Calculated properties

## NiSb2 (Fm-3m)
HSE06 results
theoretical energy gap: 0.00 eV

## GeSiC2 (P-6m2), +1.5% uniaxial deformation along [1-100], cell otherwise fixed
rev-vdW-DF2 results
E_strained − E_unstrained: 4.811 meV atom⁻¹
uniaxial stress (tension positive): 6.807 GPa

## monoclinic InNbO4
HSE06 results
remark: without LO-TO splitting
highest Γ-point phonon frequency: 825 1/cm
measured: highest zone-centre phonon 817 cm⁻¹ (powder, Raman spectroscopy)

## W2MoC2Si (Cm)
PBEsol results
resistivity ρ at 300 K: 30.5 μΩ·cm

## HfCrAg (P4/nmm)
optB88-vdW results
E_f: -0.01 eV atom⁻¹

## Ta2Si3C5 (P3m1)
MACE-MPA-0 (machine-learned potential) results
c44: 54.37 GPa
Poisson's ratio from the Hill-averaged bulk and shear moduli: 0.318
longitudinal sound velocity vl (polycrystalline): 6.307 km s⁻¹
transverse wave speed cT in a polycrystalline solid: 3.257 km s⁻¹
Debye temperature derived from elastic moduli: 473.2 K

## chalcopyrite-type ZnGeP2, +3.6% biaxial (001) strain at constant perpendicular cell length
v2-sregTM results
theoretical minimum direct band gap: 1.194 eV
measured: unstrained ZnGeP2 (chalcopyrite, I-42d): smallest direct gap 2.37 eV (300 K, A transition, pseudodirect material)

## HfTaSnSe6 (P3m1)
HSE06+D3(BJ) results
theoretical energy gap: 0.00 eV

## BaMnWO6 (P312), +2% uniaxial strain parallel to [11-20]
HSE06 results
net spin moment: 0.33 μB per atom

## CuAg2O (C2/m)
r2SCAN results
crystallographic density Dx: 8.937 g/cm^3
average nearest-neighbor distance ⟨dNN⟩: 2.166 angstrom
lattice parameter a: 4.939 angstrom
lattice parameter b: 9.300 angstrom
c-axis length: 4.822 angstrom
conventional unit-cell parameter β: 97.81 deg

## Nb (Im-3m), +2% biaxial strain in the (001) plane
PBEsol results
density of states within about 0.2 eV of the Fermi energy: 1.536 states/eV per atom
mean Fermi speed: 5.451 10⁵ m/s
Drude plasma energy ħω_p averaged over directions: 9.213 eV
intraband plasma frequency ωp (E ∥ ab): 9.073 eV
c-axis Drude plasma frequency: 9.487 eV
mean ρ0 × λ over crystal directions: 3.903 10⁻¹⁶ Ω m²
measured: unstrained Nb (Im-3m): plasma energy 7.21 eV (from infrared Drude fit, optical), plasma energy 7.91 eV (from infrared Drude fit, optical), product of resistivity and mean free path 3.72 10⁻¹⁶ Ω m² (the material constant of Mayadas et al.)

## VRu2Zn (P4/mmm)
PBEsol+SOC results
density of states within about 0.2 eV of the Fermi energy: 0.698 states/eV per atom
mean Fermi speed: 3.365 10⁵ m/s

## KSrRhH6 (F-43m), +3% equibiaxial strain in (110)
HLE16 results
theoretical minimum direct band gap: 3.739 eV

## TaIrSi (F-43m)
evGW0@r²SCAN results
theoretical energy gap: 1.18 eV

## Mn2Co3Al (Cmmm), +1.5% equibiaxial strain in (100)
r2SCAN results
lowest q = 0 optical phonon frequency ν_opt (minus sign if imaginary): 152.8 1/cm

## Ca2AuAs (Fm-3m)
r2SCAN results
E_f: -1.10 eV atom⁻¹

## rock-salt MgSe (Fm-3m), +4.5% biaxial strain in the (110) plane
PET-OMAD-S+D3(BJ) (machine-learned potential) results
average volume per atom: 20.7 Å³ per atom

## Li2NaZnF6 (I4/m)
PET-MAD-S 1.6 (machine-learned potential) results
E_f: -2.50 eV atom⁻¹

## TiNH (F-43m), under +3% shear between [001] and [110]
r2SCAN results
lowest q = 0 optical phonon frequency ν_opt (minus sign if imaginary): 172.6 1/cm

## BN (P-6m2), +1.5% uniaxial deformation along [0001], cell otherwise fixed
rVV10 results
lowest q = 0 optical phonon frequency ν_opt (minus sign if imaginary): 43.58 1/cm

## VIrRh2 (P4/mmm)
r2SCAN results
density of states within about 0.4 eV of the Fermi energy: 0.629 states/eV per atom
highest Γ-point phonon frequency of the simulation cell: 277.0 1/cm
alloy formation enthalpy from the Pm-3m parent compounds VIr3 and VRh3: -5.736 meV atom⁻¹

## Ti2AgNiAl2 (P-6m2)
EAM (force field) results
remark: without LO-TO splitting
highest Γ-point phonon frequency: 292 1/cm

## MgCd3SeSTe2 (Pm)
r²SCAN+D4 results
average volume per atom: 30.1 Å³ per atom

## ZnNbF6 (P312)
MS1 results
density of states within about 0.2 eV of the Fermi energy: 1.387 states/eV per atom